Measurements on GaN (P63mc) find a band gap of 3.5 eV (hexagonal, 0 K). At the PBEsol0 level, wurtzite GaN (space group P6₃mc) shows a computed lowest direct bandgap of 3.437 eV. According to GLLB-SC, ordered MoS₁.₅Se₀.₅ (space group P3m1) (-1% uniaxial strain along [0001]) has a hole effective mass (harmonic mean over directions) of 0.723 m₀. At the AM05 level, Nb₃Si (space group I4̄) shows a DOS near E_F (about ±0.4 eV) of 0.820 states/eV per atom. According to GGA-PBEsol, chalcopyrite BeSiN2 (space group I-42d) (-0.8% uniaxial strain along [001]) has a static ε_r of 8.5. At the GGA-PBE level, CdMgO₄Sn₂ (space group Imm2) shows a computed bandgap of 1.21 eV. As measured, unstrained GeS (Pnma) has a smallest direct gap of 1.6 eV (single crystal, room-temperature absorption). At the HSE06@PBE level, orthorhombic GeS (space group Pnma) (+1% uniaxial strain along [010]) shows a computed lowest direct bandgap of 1.834 eV. As measured, MgO3Ti (R-3) has a volume of 10.25 Å³/atom (diffraction). At the GGA-PBEsol level, geikielite (MgO₃Ti) (space group R3̄) shows a V/N of 10.2 Å^3/atom. In the lab, unstrained NiSi (Pnma) shows a band gap of 0 eV (a metal, no gap). According to LDA, B20 NiSi (space group P2₁3) (-1% biaxial strain in the (001) plane) has a computed bandgap of 0.00 eV. According to GGA-PBEsol, CdMg₂S₄Zn (space group Pm) (+2.25% biaxial strain in the (010) plane, other dimensions held) has a hole effective mass (harmonic mean over directions) of 0.442 m₀, an E(ε) − E(0) of 9.172 meV atom⁻¹ and a mean in-plane stress (negative in compression) of 2.985 GPa. At the MACE-MPA-0 (machine-learned potential) level, VWC2 (space group Pmm2) shows a V/N of 9.8 Å^3/atom. When LaNbO4 (C2/c) is measured, the optical gap is 4.35 eV (from a fit that allows for excitons, at an unstated temperature, by diffuse reflectance, on a powder). According to GGA-PBE, LaNbO4 (space group P-4m2) has a computed bandgap of 1.40 eV. At the GGA-PBEsol level, N₃TiW₂ (space group I4/mmm) shows a DOS near E_F (about ±0.2 eV) of 0.534 states/eV per atom. At the TPSS level, BeFe₂V (space group Fm3̄m) shows a DOS near E_F (about ±0.2 eV) of 0.794 states/eV per atom, an average electron speed at the Fermi level of 2.401 10⁵ m/s, a degree of spin polarisation around E_F of -72.77 % and a maximum local spin moment of 0.582 Bohr magnetons. According to GFN1-xTB (tight binding), CoNiSi₄ (space group P4/mmm) (+3% biaxial strain in the (001) plane) has an E(ε) − E(0) of 10.53 meV atom⁻¹ and a mean in-plane stress (negative in compression) of 4.069 GPa. At the Stillinger-Weber (force field) level, ordered CdS₀.₇₅Te₀.₂₅ (space group Amm2) shows a V/N of 26.9 Å^3/atom. At the GGA-PBE level, Mo₄Nb₃TaW₄ (space group Cm) (+1.5% uniaxial strain along [100]) shows a unit-cell edge length a of 9.249 angstrom, a b of 6.407 angstrom, a cell parameter along the c axis of 7.147 angstrom, a mass per unit volume of 13.09 g/cm³, an average nearest-neighbor distance ⟨d_NN⟩ of 2.731 angstrom and a minimum distance from Ta to its nearest neighbors of 2.793 angstrom. According to GGA-PBEsol, Au₅Rb (space group P6/mmm) (on the lattice of KAu5) has an average nearest-neighbor distance ⟨d_NN⟩ of 2.855 angstrom and a mean distance between the rubidium site and the 18 closest atoms of 3.500 angstrom. At the GGA-PBEsol level, CdZn2S2Se (space group P3m1) shows a unit-cell edge length a of 3.932 angstrom, a cell parameter along the c axis of 9.850 angstrom, a mass per unit volume of 4.863 g/cm³, an average nearest-neighbor distance ⟨d_NN⟩ of 2.388 angstrom, a minimum distance from S to its nearest neighbors of 2.323 angstrom and a longest S bond length in the first coordination shell of 2.503 angstrom. According to GGA-PBEsol, PbSi₆Sn (space group P4̄2m) (remark: doubtful) has an elastic stiffness coefficient c44 of 52.50 GPa, a Poisson's ratio (Hill) of 0.266, an isotropic aggregate V_P of 5.361 km s⁻¹, an aggregate shear-wave velocity V_S of 3.029 km s⁻¹ and a θ_D^el of 347.5 K. At the PW91 level, Y6AuCd (space group Pm-3) (at 6 GPa) shows a DOS near E_F (about ±0.2 eV) of 1.400 states/eV per atom. At the PBE0@PBE level, CaO₂Sn (space group P4mm) (on the lattice of PbSnO2) shows a computed lowest direct bandgap of 3.408 eV. At the PBE+D3(BJ) level, In₂MgSe₄ (space group Fd3̄m) (remark: doubtful) shows an average high-frequency dielectric constant of 7.841 and a n_∞ (orientational average) of 2.800. According to PET-OMAD-S (machine-learned potential), ordered Cd₀.₇₅Zn₀.₂₅Se (space group P3m1) has a V/N of 26.7 Å^3/atom. At the SCAN level, karrooite (MgO₅Ti₂) (+2% biaxial strain in the (100) plane) (remark: doubtful) shows a hole effective mass (harmonic mean over directions) of 2.976 m₀.